Formula; Symmetry; System; Theory; Remark; Result; lab value
Nb₅Se₄; I4/m, no. 87; under biaxial strain of +3% in the (110) plane; MACE-MPA-0 (machine-learned potential); -; "ΔE vs. the undeformed cell 19.50 meV per atom; average in-plane stress (σxx + σyy)/2 (tensile > 0) 5.286 GPa"; -
Sn₄Zn₂S₃Se₃; C2/m, no. 12; -; GGA-PBEsol; -; cell volume per atom 22.5 Å3/atom; -
PbZrO3; P21/m; -; r2SCAN meta-GGA; -; average of the 5 shortest interatomic distances from the Zr site 2.125 Å; -
Cu3N; Pm-3m; +1.6% biaxial strain in the (110) plane, other dimensions held; r2SCAN+D3(BJ)-ATM; -; "ΔE vs. the undeformed cell 6.036 meV per atom; average in-plane stress (σxx + σyy)/2 (tensile > 0) 4.323 GPa"; -
Nb₆WFe; Amm2, no. 38; using the V₆WFe cell parameters; BEEF-vdW; -; density of states within about 0.2 eV of the Fermi energy 0.597 states/eV per atom; -
Ti₂WGa₂; P4/mbm, no. 127; -; r2SCAN meta-GGA; -; cell volume per atom 15.6 Å3/atom; -
ScInSe₂; P3̄m1, no. 164; -; SG4; -; formation energy from the elements -1.12 eV atom⁻¹; -
SrBa3Au4; P3m1; -; GGA-PBEsol; -; formation energy from the elements -0.58 eV atom⁻¹; -
Sb₂O₃ (diantimony trioxide); P6₃mc, no. 186; -; HSE06 hybrid DFT; -; "cell length a 7.450 Å; c 5.680 Å; density 7.091 g/cm³; mean distance to the closest neighbouring atom 2.073 Å; minimum first-shell coordination distance d_min of Sb 1.981 Å; longest center-to-vertex distance in the Sb coordination polyhedron 2.195 Å"; Sb2O3 (phase not stated): density 5.7 g/cm³ (powder, relative density of pigment)
Ba2ZnS3; Pnma; -; mBJ; -; calculated min. direct gap 3.099 eV; band gap 3.18 eV (powder, optical absorption spectrum)
Tl₂PbBr₄; C2/m, no. 12; -1.2% axial strain in the [100] direction; GLLB-SC; -; reciprocal of the direction-averaged inverse hole effective mass 0.596 m_0; -
Fe₂Co₂Pd₃; R3m, no. 160; -; HSE06 hybrid DFT; doubtful: it includes the strain energy of another functional's geometry; formation energy from the elements -0.17 eV atom⁻¹; -
LaNi2Ga; P63/mmc; -; HSE06 hybrid DFT; -; formation energy from the elements -0.53 eV atom⁻¹; -
Mg₂RuFeO₆; R3, no. 146; ordered, space group R3, 77% unlike pairs; r2SCAN meta-GGA; doubtful: the cells may be in different spin or electronic states, so their differences needn't come from the stated change; energy relative to the R3 ordering with 100% unlike pairs -93.65 meV per atom; -
VTi2Pt2S10; P-3m1; -; DFT-LDA; doubtful: it includes the strain energy of another functional's geometry; formation energy from the elements -1.03 eV atom⁻¹; -
Nb₈Mo; I4/mmm, no. 139; -; vdW-DF3-opt2; -; density of states within about 0.2 eV of the Fermi energy 1.307 states/eV per atom; -
HgS (mercuric sulfide); P4₂/mnm, no. 136; -; HSE06 hybrid DFT; -; calculated min. direct gap 0.556 eV; HgS (red HgS, P3121): band gap 2.1 eV
Ca₃PBrCl₂; P4/mmm, no. 123; -; GGA-PBEsol; -; "Voigt–Reuss–Hill shear modulus 27.66 GPa; Hill-averaged Young's modulus 68.21 GPa; second-order elastic constant C11 98.84 GPa; second-order elastic constant C12 12.13 GPa; second-order elastic constant C13 13.91 GPa"; -
BaSrMnSbO₆; F4̄3m, no. 216; -; LAK; -; "density of states within about 0.2 eV of the Fermi energy 0.151 states/eV per atom; spin polarisation near the Fermi level 100 %; max. atomic spin moment ms 3.754 μB"; -
Mn₃Ag₂; I4/mmm, no. 139; -; HISS; -; calculated bandgap energy 0.00 eV; -
La₂Pd₄Al₃Si; P4̄m2, no. 115; (100) in-plane biaxial strain of +2.4%, no out-of-plane cell relaxation; r2SCAN+SOC; -; "ΔE vs. the undeformed cell 15.91 meV per atom; average in-plane stress (σxx + σyy)/2 (tensile > 0) 5.271 GPa"; -
Hf₄WN₄; I4/m, no. 87; under biaxial strain of +2.4% in the (100) plane; GGA-PBEsol; -; calculated bandgap energy 0.00 eV; -
Pd₂NiPtGe₂; P4̄m2, no. 115; -; SG4; -; density of states within about 0.2 eV of the Fermi energy 0.189 states/eV per atom; -
CS₂ (carbon disulphide); Pbcn, no. 60; -; r2SCAN+D3(BJ); -; reciprocal of the direction-averaged inverse hole effective mass 1.209 m_0; -
Ba₂TiTaO₆; Fm3̄m, no. 225; under 3 GPa; WC; -; density of states within about 0.2 eV of the Fermi energy 0.205 states/eV per atom; -
Mg₅Ir₆Al; Immm, no. 71; -; r2SCAN+rVV10; -; density of states within about 0.4 eV of the Fermi energy 0.640 states/eV per atom; -
In₃Ga₄AlP₈; Pm, no. 6; -; GFN1-xTB (tight binding); -; cell volume per atom 23.5 Å3/atom; -
BaLaFe₂O₅; P4/mmm, no. 123; spin-polarized, FM; r2SCAN meta-GGA; -; net magnetization 0.94 Bohr magnetons per atom; -
CH7N7O4; Pc; -; rVV10; doubtful; reciprocal of the direction-averaged inverse hole effective mass 4.511 m_0; -
C₁₈H₁₆Cl₂N₄Pd; P1̄, no. 2; under 1.5 GPa; rVV10; -; cell volume per atom 9.5 Å3/atom; C18H16Cl2N4Pd (P-1) at ambient pressure: volume 10.46 Å³/atom (100 K, diffraction)
CsRbWO₄; I4̄, no. 82; -; SCAN+rVV10; -; formation energy from the elements -2.29 eV atom⁻¹; -
Sr₃Ca₃Pb₁₀; C2, no. 5; using the Sr₃Ca₃Sn₁₀ cell parameters; r2SCAN meta-GGA; -; "mean distance to the closest neighbouring atom 3.238 Å; mean distance between the Pb site and its first-shell neighbors 3.401 Å"; -